{"formula": "rhombohedral Y4PdNi2Zn", "sg": "R-3m, no. 166", "xc": "DFT-PBEsol", "remark": "without LO-TO splitting", "highest zone-center phonon [cm⁻¹]": 174}
{"formula": "tetragonal Cu2ZnGeTe4", "sg": "I-42m, no. 121", "xc": "hybrid DFT (HSE06)", "calculated smallest direct gap [eV]": 0.504}
{"formula": "orthorhombic PbCd4Se5", "sg": "Imm2, no. 44", "xc": "TM", "hole mass (harmonic mean over directions) [m_e]": 2.361}
{"formula": "Fe6PtPdMn2", "sg": "P4mm", "xc": "hybrid DFT (HSE06)", "remark": "doubtful", "formation energy [eV per atom]": -0.11}
{"formula": "orthorhombic Y2Fe2In", "sg": "Cmmm, no. 65", "xc": "hybrid DFT (HSE06)", "density of states within about 0.2 eV of the Fermi level [states/eV per atom]": 0.527, "shear modulus (Hill average) [GPa]": 33.37, "Young's modulus (Hill average) [GPa]": 88.29, "Poisson's ratio (Hill average)": 0.323, "longitudinal speed of sound in a polycrystal [km/s]": 4.429, "transverse speed of sound in a polycrystal [km/s]": 2.265}
{"formula": "Rb2Cu2STe", "sg": "Amm2", "case": "+3% uniaxial strain along [010], other dimensions held", "xc": "DFT-PBEsol", "energy relative to the unstrained cell [meV/atom]": 1.216, "uniaxial stress, positive in tension [GPa]": 0.640}
{"formula": "trigonal Ga5Al3Se5S3", "sg": "P3m1, no. 156", "case": "under 3 GPa", "xc": "r²SCAN+D3(BJ)", "lattice constant a [Å]": 3.628, "lattice constant c [Å]": 30.54, "density [g/cm³]": 4.392, "mean distance to the nearest neighbour [Å]": 2.376, "shortest distance from Al to its first shell of neighbours [Å]": 2.312, "longest distance from Al to its first shell of neighbours [Å]": 2.542}
{"formula": "cubic Fe6GeO8", "sg": "Fm-3m, no. 225", "case": "under 6 GPa", "xc": "DFT (r2SCAN)", "volume [Å³ per atom]": 11.6}
{"formula": "TaW4Cr4", "sg": "I4/mmm", "case": "at 9 GPa", "xc": "PET-MAD-S 1.6 (machine-learned potential)", "volume [Å³ per atom]": 13.7}
{"formula": "trigonal SrHfSb2O8", "sg": "P-3, no. 147", "case": "at the lattice parameters of SrHfP2O8", "xc": "DFT (r2SCAN)", "onset of strong absorption (10 per μm) [eV]": 3.854, "reflectance at 589 nm [%]": 11.98, "refractive index at 589 nm": 2.058, "extinction coefficient at 589 nm": 0.000, "refractive index at 193 nm": 2.037, "extinction coefficient at 193 nm": 0.363}
{"formula": "Cs2PbF2I4", "sg": "I4/mmm", "xc": "PBEsol+D3", "volume [Å³ per atom]": 37.9}
{"formula": "tetragonal lithium zinc germanate", "sg": "I-42m, no. 121", "xc": "SevenNet-l3i5 (machine-learned potential)", "elastic constant C44 [GPa]": 56.40, "Poisson's ratio (Hill average)": 0.296, "longitudinal speed of sound in a polycrystal [km/s]": 6.062, "transverse speed of sound in a polycrystal [km/s]": 3.265, "elastic Debye temperature [K]": 485.4}
{"formula": "cubic AgCr4MnSe8", "sg": "F-43m, no. 216", "xc": "SCAN+rVV10", "remark": "doubtful: it includes the strain energy of another functional's geometry", "formation energy [eV per atom]": -0.72}
{"formula": "rhombohedral Mg3Y4Sn", "sg": "R-3m, no. 166", "xc": "N12-SX", "calculated band gap [eV]": 0.00}
{"formula": "ZrPd5In", "sg": "P4/mmm", "xc": "DFT (r2SCAN)", "formation energy [eV per atom]": -0.68}
{"formula": "tetragonal RuCoCuAl", "sg": "P4mm, no. 99", "xc": "PBEsol+SOC", "density of states within about 0.2 eV of the Fermi level [states/eV per atom]": 1.176, "largest spin moment on one atom [μB]": 1.021, "largest orbital moment on one atom, in size [μB]": 0.066}
{"formula": "ScHf2TiC4", "sg": "P2/m", "xc": "DFT-PBEsol", "density of states within about 0.2 eV of the Fermi level [states/eV per atom]": 0.275}
{"formula": "orthorhombic CoMoIrRh", "sg": "Pmmm, no. 47", "xc": "DFT-PBEsol", "lowest optical phonon at the zone centre (negative if imaginary) [cm⁻¹]": 107.0}
{"formula": "rhombohedral bismuth oxyfluoride", "sg": "R-3m, no. 166", "xc": "vdW-DF3-opt2", "volume [Å³ per atom]": 15.5, "lab value": "BiOF (P4/nmm): volume = 14.57 Å³/atom (diffraction)"}
{"formula": "cubic NaBaCoH6", "sg": "F-43m, no. 216", "xc": "M05", "calculated smallest direct gap [eV]": 4.856}
{"formula": "Hg4SeS", "sg": "R-3m", "case": "on the lattice of In4SeS", "xc": "DFT-PBEsol", "density of states within about 0.4 eV of the Fermi level [states/eV per atom]": 0.428}
{"formula": "monoclinic NiCu6", "sg": "C2/m, no. 12", "case": "+1.5% uniaxial strain parallel to [010]", "xc": "HSE12", "calculated band gap [eV]": 0.00}
{"formula": "SrO2", "sg": "Pnma", "case": "+0.5% biaxial strain in the (010) plane", "xc": "hybrid DFT (HSE06)", "calculated smallest direct gap [eV]": 4.825}
{"formula": "Fe2Si8As3P5", "sg": "P1", "case": "P1 order with 42% unlike pairs", "xc": "hybrid DFT (HSE06)", "formation energy [eV per atom]": -0.15}